Calculations on In3Au5O4 in C2/m (pressurized to 5 GPa) with MACE-MPA-0 (machine-learned potential) yield a volume of 18 Å³/atom.
With HSE03, we obtain for NiMn2SnO6 in R3 (+3% biaxial strain in the (0001) plane) a magnetic moment of 0.6 μB/atom.
With DFT-r2SCAN, we obtain for Sr3Zr2NbO9 in P-3m1 a volume of 14 Å³/atom.
With SCAN, we obtain for Mg2CdCaSe4 in Cm an electron effective mass of 0.22 m_e.
With Tersoff (force field), we obtain for GeSi7 in Amm2 (+1% [001] uniaxial strain, lateral dimensions fixed) a lowest optical phonon at the zone centre (negative if imaginary) of 137.0 cm⁻¹.
Calculations on GdHgTl in P63/mmc with DFT-r2SCAN yield a largest spin moment on one atom of 6.999 μB.
Calculations on GaAl2N3 in P3m1 with HSE06@PBE yield a computed smallest direct gap of 4.131 eV. In experiments on GaAl2N3 (alloy, P63mc), the band gap is 4.87 eV (film, optical transmittance and reflectance).
With PET-OMAD-S (machine-learned potential), we obtain for ZrTiWSi6 in P2 a bulk modulus of 156 GPa.
With optB86b-vdW, we obtain for CaSrFeBiO6 in F-43m (pressurized to 4 GPa) a computed band gap of 0.0 eV.
With DFT-PBE, we obtain for 1T-vanadium ditelluride in P-3m1 (remark: doubtful: it includes the strain energy of another functional's geometry) a formation energy of -0.3 eV/atom.
Calculations on HfCd2 in Fd-3m with DFT-PBEsol yield a density of states within about 0.2 eV of the Fermi level of 1.242 states/eV per atom.
With AM05, we obtain for PtAg3 in Pm-3m (remark: doubtful) a density of states within about 0.2 eV of the Fermi level of 0.299 states/eV per atom.